When sodium ozonide in Imm2 is calculated with DFT (PBE), the atomic volume is 14.3 Å3/atom. When it is measured, the volume is 13.33 Å³/atom (diffraction).
We ran DFT (r2SCAN) on Cu2ZnO4 in P2/c and found that its magnetic moment is 0.00 μB/atom.
We ran DFT (r2SCAN) on LaPt2Au3 in P6/mmm (spin-paired calculation) and found that its shear modulus G is 49 GPa and its Young's modulus is 131 GPa.
We ran r²SCAN+rVV10 on monoclinic disilver carbonate and found that its E_f is -0.87 eV atom⁻¹. When it is measured, the formation enthalpy is -506.14 kJ/mol (298 K).
We ran DFT (r2SCAN) on CaIr3Si2 in P6/mmm and found that its E_f is -0.84 eV atom⁻¹.
We ran r²SCAN+U on MnCr2O2F4 in P4_2/mnm and found that its E_f is -2.67 eV atom⁻¹.
We ran DFT (PBE) on Rh2Ga in Pnma and found that its density is 10.79 g cm⁻³, its E_hull (compound itself excluded from the hull) is -1 meV per atom, its cohesive energy is 5.14 eV atom⁻¹ and its electronic DOS g(EF) is 0.66 per eV per atom.
When Zr3Ni4Sb4 in I-42m is calculated with DFT (r2SCAN), the density is 7.47 g cm⁻³, the E_hull (compound itself excluded from the hull) is -72 meV per atom and the cohesive energy is 4.90 eV atom⁻¹.
When beryllium diphosphate in C2/m is calculated with r²SCAN+rVV10, the calculated direct band gap is 6.97 eV.
We ran DFT (r2SCAN) on the (100) manganese antimony nitride surface in P-4m2 and found that its γ_surf is 0.88 J m-2.
When Li3CoH6 in R-3 is calculated with DFT (PBE), the calculated direct band gap is 1.82 eV.
When Ti2MoTe2 in I4/mmm is calculated with r²SCAN+rVV10, the E_f is -0.57 eV atom⁻¹.
We ran DFT (r2SCAN) on ScPt2Ga in Pnma and found that its density is 12.48 g cm⁻³, its E_hull (compound itself excluded from the hull) is 67 meV per atom, its cohesive energy is 5.60 eV atom⁻¹ and its electronic DOS g(EF) is 0.50 per eV per atom.
We ran hybrid DFT (HSE06) on CsBaF3 in Pnma and found that its calculated direct band gap is 7.69 eV, its density is 4.35 g cm⁻³ and its E_hull (compound itself excluded from the hull) is 37 meV per atom.
We ran DFT (r2SCAN) on LaPd3Pt2 in P6_222 and found that its atomic volume is 18.5 Å3/atom.
We ran DFT (r2SCAN) on dicobalt nitride in Pnnm and found that its E_f is 0.19 eV atom⁻¹.